Calculated properties

[rev-vdW-DF2] S in place of one Pt atom 4.6 Å below the Pt(111) surface (remark: this method missed its lab check on pure metals): substitution energy (S taken from gaseous H2S minus H2, Pt returned to solid Pt) = 0.80 eV
[r2SCAN+rVV10] clean (110) surface of tungsten, surface W atom (bonded to H and 10 W, and to Si of the adsorbate; level with the adsorbate-free surface's top heavy atom) beside reacted SiH2Cl2 (split into SiH2 (on W) and 2 × Cl (on W)), at a coverage of 0.88/nm² (remark: other products may be lower): bond length W-H = 1.83 Å, shortest bond length W-W = 2.70 Å, longest bond length W-W = 3.27 Å, bond length W-Si (to the adsorbate) = 2.46 Å
[ωB97M-V/SMD//B3LYP-D4] aqueous cleavage of the In-O bond of In(OH)2(H2O)-OGa(OH)2(H2O) (a cluster model of an oxide of In, Ga, Zn or Sn, such as IGZO or ITO) by oxalic acid, 3 added explicit waters, c(etchant) = 1 mol/L, via initial addition of the new group to the metal (remark: this method missed its lab check; the change with temperature is unreliable; the metal has fewer neighbors than in many solids, so may react far more easily than its film; the metal may hold too few waters; ωB97M-V's barriers on metals are below measured ones; forms with a further bridge, which can be much lower, were left out): Gibbs energy barrier at 80 °C (largest rise from the reactants or any minimum reached first) = 73.5 kJ/mol, log10 of the Eyring rate per bond in s⁻¹ (80 °C, 1 mol/L of etchant) = 2.0
[ωB97M-V//ωB97X-D3(BJ)] NH2 neutral loss (WF2(NH2)⁻ → WF2⁻, gas phase) (remark: not checked against measurements; a ground state's spin is unsure): dissociation energy at 0 K = 3.48 eV
[B3LYP-D4/C-PCM with no outer waters] aqueous [Mn(C4H4O6)(H2O)3], octahedral, sextet, ligand bound by 1 alcohol OH and 2 carboxyl O, protonated at alcohol O and coordinated alcohol O; ligand, in any protonation state: L-tartrate: O-H bond length of the most positive H = 0.971 Å, zero-point energy = 426.9 kJ/mol, coordination number of Mn = 6
[PBEsol ΔSCF on r2SCAN geometries] indium gallium zinc oxide (InGaZnO4) in P2/m, N–Si complex (N_O–Si_Ga), Ga and Zn ordered in rows, charge 0, on the O site with 2 Ga at 1.90 Å and 2 Zn at 1.99 to 2.34 Å, atom: O with 1 Si at 1.66 Å and 2 Zn at 2.03 to 2.05 Å, 1.7 Å from the defect (remark: such values missed their lab check): core-level O 1s binding-energy shift (relative to the same site in the perfect crystal) = 0.40 eV, core-level O 1s binding-energy shift (relative to the mean over O's sites in the perfect crystal) = 0.49 eV
[ωB97M-V/SMD//B3LYP-D4] HF2⁻-mediated Si–Si scission of SiH(GeH3)2-SiH3 (a cluster representing SiGe) in aqueous medium, 3 additional explicit water molecules, 1 M etchant, associative mechanism (remark: this method missed its lab check; no saddle was found, so a constrained structure stands in for it): electronic energy of the second transition state relative to the separated reactants (Si-Si breaks) = 62.4 kJ/mol
[HSE06 hybrid DFT] zincblende Si0.5Ge0.5, H at an interstitial site, ordered phase of the alloy, lowest-energy point on the hopping path (remark: not checked against measurements): lowest principal value of the elastic dipole (positive if it expands the crystal) (charge -1, Fermi level at the valence band top) = -0.4 eV, middle principal value of the elastic dipole (positive if it expands the crystal) (charge -1, Fermi level at the valence band top) = 1.4 eV, highest principal value of the elastic dipole (positive if it expands the crystal) (charge -1, Fermi level at the valence band top) = 1.4 eV
[r2SCAN meta-GGA] Cu substituting for Al at the Σ9 (221)[1-10] symmetric tilt grain boundary in CsCl-type NiAl, 1.35 solute atoms per nm² (remark: a lower structure may exist): shortest Cu-Ni distance = 2.42 Å, shortest Cu-Al distance = 2.48 Å, Bader charge of the Cu solute = -0.34 e, expansion normal to the boundary, relative to the clean one = -0.04 Å
[DFT-LDA] 3-layer stack of InSe in AbbA CaaC AccA stacking, registry given bottom first, anions in caps (remark: not checked against measurements): valence band maximum relative to the vacuum above = -5.642 eV, conduction band minimum relative to the vacuum above = -4.809 eV
[r2SCAN meta-GGA] L12 LuGa3: lattice constant a = 4.162 Å; vs lab value: a = 4.19 Å (cubic AuCu3-type, powder X-ray diffraction)
[r2SCAN ΔSCF on r2SCAN+rVV10 geometries] bare RuAl(110) surface, surface Ru atom (bonded to H, 6 Al and 4 Ru, and to P of the adsorbate; 0.1 Å above the adsorbate-free surface's top heavy atom; one of 2 alike) beside reacted PH3 (split into HP (on Ru) and 2 × H (on Ru)), at a coverage of 1.00/nm² (remark: its lab check passed, but had no case like this; its calibration, in a metal, may not carry over; other products may be lower): core-level Ru 3d5/2 binding energy (from the Fermi level, calibrated to one measured line) = 279.22 eV
[PBEsol ΔSCF on r2SCAN+rVV10 geometries] OH-terminated amorphous SiO2 (4.1 OH nm⁻²), C atom (in C3H7ClSi; bonded to 2 H and 2 C) of the adsorbed product of the step O-H* + O-Si(nPr)Cl2* → (O)2Si(nPr)Cl* + HCl (earlier: Si(nPr)Cl3 binds at O-H and loses Cl as HCl), at a coverage of 0.69/nm² (remark: not checked against measurements; one small patch, and a learned potential made the glass; the surface is metastable, as it has a lower form; the product may have lower forms): core-level C 1s binding-energy shift (relative to C bonded to 2 H and 2 C in gaseous Si(nPr)Cl3) = -0.56 eV
[GGA-PBEsol] anatase (TiO2)_8 containing 2 substitutional Te at Ti positions, space group P-1, single quasi-random configuration, relaxed stress-free cell, referred to ideal anatase axes with a ≤ b (remark: not checked against measurements): lattice constant a = 3.779 Å, lattice constant b = 3.868 Å, lattice constant c = 10.735 Å, volume per formula unit = 38.82 Å³, largest deviation of a cell angle from 90° = 6.4 degrees
[r2SCAN+rVV10] Mo(110) with one threefold-site O atom per two top-layer Mo atoms (2×1 periodicity), surface Mo atom (bonded to O and 10 Mo, and to O of the adsorbate; 1.1 Å below the adsorbate-free surface's top heavy atom) beside reacted AlMe2(OiPr) (split into C4H10AlO (on Mo and O) and CH3 (on Mo)), at a coverage of 0.89/nm² (remark: other products may be lower): bond length Mo-O = 2.37 Å, shortest bond length Mo-Mo = 2.54 Å, longest bond length Mo-Mo = 3.26 Å, bond length Mo-O (to the adsorbate) = 2.27 Å
[r2SCAN+rVV10//rev-vdW-DF2] reaction Sc(CH3C(CH2)CH3)Cp2* → ScCp2* + CH3C(CH2)CH3* on Al/Sc-terminated Al3Sc(111) (remark: the same calculation in rev-vdW-DF2 missed its lab check; the path may rise further; only an estimate, as no saddle converged): activation barrier from the adsorbed reactant = 0.04 eV
[GGA-PBEsol] Ti2Sn3 intermetallic in Cmce, relaxed using the r2SCAN functional, a the shortest axis and b the longest: ballistic conductance per area (across the (001) plane) = 0.262 ×10¹⁵ S/m², ballistic conductance per area (across the (100) plane) = 0.233 ×10¹⁵ S/m², ballistic conductance per area (across the (010) plane) = 0.163 ×10¹⁵ S/m², ballistic conductance per area (across the (110) plane) = 0.227 ×10¹⁵ S/m², ballistic conductance per area (across the (101) plane) = 0.248 ×10¹⁵ S/m², ballistic conductance per area (across the (011) plane) = 0.258 ×10¹⁵ S/m²
[a collision-limit estimate on r2SCAN-D4//PBE0-D3(BJ)] gas-phase reaction [BeF2]2 → 2 BeF2 (remark: not checked against measurements): log10 of an upper bound on the high-pressure rate constant in s⁻¹ (200 °C) = -0.4, log10 of an upper bound on the high-pressure rate constant in s⁻¹ (300 °C) = 2.6, log10 of an upper bound on the high-pressure rate constant in s⁻¹ (400 °C) = 4.7
[HSE06 ΔSCF on r2SCAN+rVV10 geometries] hydroxylated anatase TiO2(001), with 4.7 terminal OH per nm², surface O atom (bonded to Ti, and to Ti of the adsorbate; 0.3 Å above the adsorbate-free surface's top heavy atom) beside the adsorbed product of the step O-Ti(OiPr)3* + H2O → O-Ti(OH)(OiPr)2* + iPrOH (earlier: Ti(OiPr)4 binds at O-H and loses OiPr as iPrOH), coverage 0.78 per nm² (remark: its lab check passed, but had no case like this; the real surface's full reconstruction is left out; the product may have lower forms): core-level O 1s binding energy (from the vacuum level of the adsorbate-free surface, calibrated to one measured line) = 535.47 eV, core-level O 1s binding-energy shift (relative to the substrate's own line) = -0.28 eV
[HSE06 ΔSCF on r2SCAN+rVV10 geometries] Si(100)-(2×1), with one H on each dimer atom, Si atom (in F2Si; bonded to 2 F, and to 2 Si of the surface) of reacted SiF2 (inserted into a surface Si-Si bond), coverage 0.85 per nm² (remark: its lab check passed, but had no case like this; other products may be lower): core-level Si 2p3/2 binding energy (from the vacuum level of the adsorbate-free surface, calibrated to one measured line) = 106.34 eV, core-level Si 2p3/2 binding-energy shift (relative to the substrate's own line) = 2.43 eV
[HSE06 hybrid DFT] gallium nitride (GaN), As-for-Ga substitution, q = +2: distance from As to N (the 4 nearest N) = 1.83 Å, stretching force constant between As and N (the 4 nearest N) = 13.4 eV/Å²
[PBE0-D3(BJ)//ωB97X-D3(BJ)] the gas-phase dissociative ionization e⁻ + YOF → YF + O⁺ + 2 e⁻ (remark: not checked against measurements): thermochemical threshold energy at 0 K = 20.06 eV
[r2SCAN with a full core hole] amorphous In2O3 (a-In2O3), O atom (neighbours In at 2.06 Å (which has 6 O), In at 2.11 Å (6 O), In at 2.17 Å (5 O)), sample 3, generated by quenching, no defect introduced, smeared by 1 eV, energy axis anchored to the peak position measured for ZnO (remark: such values missed their lab check; a learned potential made the glass): onset of the O K-edge absorption (where the cross-section reaches 0.25 Mb) = 531.03 eV, centroid of the O K-edge absorption (over 528 to 548 eV) = 538.38 eV, peak energy of the O K-edge absorption (1st of 3 peaks) = 533.1 eV, peak energy of the O K-edge absorption (2nd of 3 peaks) = 537.6 eV, peak energy of the O K-edge absorption (3rd of 3 peaks) = 540.2 eV
[r2SCAN+rVV10] clean amorphous Al2O3, reaction [C4H12NSi]* + Hf(NMe2)4 → NMe2* + [C4H12NSi]Hf(NMe2)3* (Hf(NMe2)4 = tetrakis(dimethylamido)hafnium) at a full inhibitor layer of (dimethylamino)trimethylsilane (bound by SiMe3(NMe2) → SiC4H12N* + CH3*; 0.9 per nm²), slab cell with a surface area of 1.11 nm² (remark: an unconfirmed saddle; one patch of a glass that a learned potential made): Bader charge of the reacting Al atom at the transition state = 2.54 e, Bader charge of the reacting Hf atom at the transition state = 2.40 e
[harmonic transition-state theory on rev-vdW-DF2] the reaction Al(N(CH3)2)Cl2* → Al(N(CH3)2)Cl* + Cl* on Al/Ir-terminated IrAl(110) (remark: this method missed its lab check on barriers): log10 of the forward rate constant in s⁻¹ (200 °C) = 10.0, log10 of the forward rate constant in s⁻¹ (300 °C) = 10.5, log10 of the forward rate constant in s⁻¹ (400 °C) = 10.9, log10 of the backward rate constant in s⁻¹ (300 °C, per site at unit coverages) = 9.8, log10 of the reaction probability per collision from the gas (300 °C) = 0.0
[HSE06 on r2SCAN+rVV10 geometries] Hf0.5Zr0.5O2:Cd (Pca2₁, 9.38% cation-site substitution, 4.69% of O sites vacant for charge balance), zero stress, single Zr15Hf14Cd3O61 SQS, homogeneous polarization switching via the tetragonal phase (remark: not checked against measurements; the polar phase is strongly distorted; a more distorted form of the stress-free polar phase is lower; the tetragonal structure is distorted; the reversed state isn't stable): barrier to reach the tetragonal phase = 8.7 meV per formula unit
[harmonic transition-state theory on r2SCAN+rVV10//rev-vdW-DF2] reaction Ti(C2H5)CpCl2* + H* → TiCpCl2* + C2H6* on Al-terminated γ-TiAl(110) (remark: the same calculation in rev-vdW-DF2 missed its lab check on barriers; the energy of spin polarization is rev-vdW-DF2's; the barrier may be far too high, as the path may not begin at the reactant's lowest pose; the slab's lower magnetic state isn't used): log10 of the backward rate constant in s⁻¹ (300 °C, per site at unit coverages) = -7.6
[B2GP-PLYP-D3(BJ)//ωB97X-D3(BJ)] gas-phase dissociative electron attachment e⁻ + Ni(NMe2) → Ni⁻ + NMe2 (remark: not checked against measurements; the double hybrid and the other functionals disagree; spin-contaminated; an electronic state is unsure): thermochemical threshold energy at 0 K = 0.33 eV
[RPBE//rev-vdW-DF2] the reaction 3 Mo(CO)6(g) + 1/2 Si2H6(g) → Mo3Si(s) + 18 CO(g) + 3/2 H2(g) (remark: this method missed its lab check, putting depositions too far uphill): electronic reaction energy = 12.34 eV, reaction free energy with each gas at 1 bar (200 °C) = 0.59 eV, reaction free energy with each gas at 1 bar (300 °C) = -1.64 eV, reaction free energy with each gas at 1 bar (400 °C) = -3.84 eV
[ωB97X-D3(BJ)] gaseous CaH2, name: calcium dihydride: Ca-H distance (center to ligand) = 2.053 Å, H-Ca-H angle = 179 degrees
[r2SCAN-D4//ωB97X-D3(BJ)] gas-phase dissociative electron attachment e⁻ + Ca(allyl)2 → Ca(allyl) + allyl⁻ (remark: not checked against measurements): thermochemical threshold energy at 0 K = 2.10 eV
[ωB97M-V//ωB97X-D3(BJ)] reaction Ga(C2H5)3(g) + Si2H6(g) → Ga(C2H5)2(SiH3)(g) + SiH3CH2CH3(g): Eckart tunneling factor at the highest transition state (100 °C) = 1, Eckart tunneling factor at the highest transition state (200 °C) = 1, Eckart tunneling factor at the highest transition state (300 °C) = 1, Eckart tunneling factor at the highest transition state (400 °C) = 1